DFT results

Within PBEsol, MgCu2SiS4 (I-42m) is found to have a volume of 18.3 Å³ per atom. Experimentally, MgCu2SiS4 (Pmn21) has a volume of 18.83 Å³/atom (293 K, diffraction). Within PBEsol, PbGeSi4N8 (I-4) is found to have a shear modulus (Hill average) of 100.1 GPa, a Young's modulus (Hill average) of 259.6 GPa, an elastic constant C11 of 310.1 GPa, an elastic constant C12 of 169.2 GPa and an elastic constant C13 of 174.0 GPa. Within r²SCAN, LaTiNbO6 (P-31c) is found to have an elastic constant C33 of 170.5 GPa, an elastic constant C44 of 53.06 GPa, a Poisson's ratio (Hill average) of 0.333, a longitudinal speed of sound in a polycrystal of 6.587 km/s, a transverse speed of sound in a polycrystal of 3.298 km/s and an elastic Debye temperature of 462.4 K. Pt3Nb2S8 (P-3m1) was studied in LDA, where its calculated smallest direct gap equals 1.716 eV. MoRu2Co (Pmm2) was studied in r²SCAN, where its density of states within about 0.2 eV of the Fermi level equals 0.805 states/eV per atom. BaSr3SeTe3 (Amm2) (+2% biaxial strain in the (010) plane) was studied in r²SCAN, where its hole mass (harmonic mean over directions) equals 0.452 m_e, its energy relative to the unstrained cell equals 7.812 meV/atom and its mean in-plane stress, positive in tension equals 1.616 GPa. CsTcF6 (R-3m) was studied in PET-MAD-S 1.6 (machine-learned potential) (remark: without LO-TO splitting), where its highest zone-center phonon equals 645 cm⁻¹. HfCr3Al2C2 (P3m1) was studied in SCAN, where its density of states within about 0.2 eV of the Fermi level equals 0.572 states/eV per atom. KLiWO4 (I-4) was studied in TASK, where its calculated band gap equals 6.49 eV. Ba2TiTaO6 (Fm-3m) (at 3 GPa) was studied in r²SCAN, where its lattice constant a equals 8.064 Å, its density equals 7.592 g/cm³, its mean distance to the nearest neighbour equals 2.181 Å, its shortest distance from Ti to its first shell of neighbours equals 2.019 Å, its longest distance from Ti to its first shell of neighbours equals 2.019 Å and its change in volume equals -1.601 %. Within LDA, beta-cristobalite silicon(IV) oxide (I-42d) is found to have an electron effective mass of 0.64 electron masses. Experimentally, SiO2 (amorphous) has an electron mass of 0.5 m_e (film, tunnelling effective mass, thermally grown thin oxide, Fowler-Nordheim tunnelling). Within BEEF-vdW, NbCoCu4 (F-43m) (+3% biaxial strain in the (001) plane) is found to have an energy relative to the unstrained cell of 18.02 meV/atom and a mean in-plane stress, positive in tension of 7.273 GPa. ordered CoGa0.8Al0.2 (P4/mmm) (+0.75% uniaxial strain along [110]) was studied in HSE12s+SOC (remark: doubtful: the cells may be in different spin or electronic states, so their differences needn't come from the stated change), where its density of states within about 0.2 eV of the Fermi level equals 0.232 states/eV per atom. Within r²SCAN+rVV10, Ru3Si (Fm-3m) is found to have a magnetic moment of 0.76 μB per atom. Na2Ba2UO2S4 (P-1) (+3.6% uniaxial strain along [001], other dimensions held) was studied in DD-r²SCANH, where its calculated band gap equals 3.31 eV. Within GLLB-SC, Ga2AlP3 (Cm) (at 1 GPa) (remark: doubtful) is found to have an electron effective mass of 0.30 electron masses.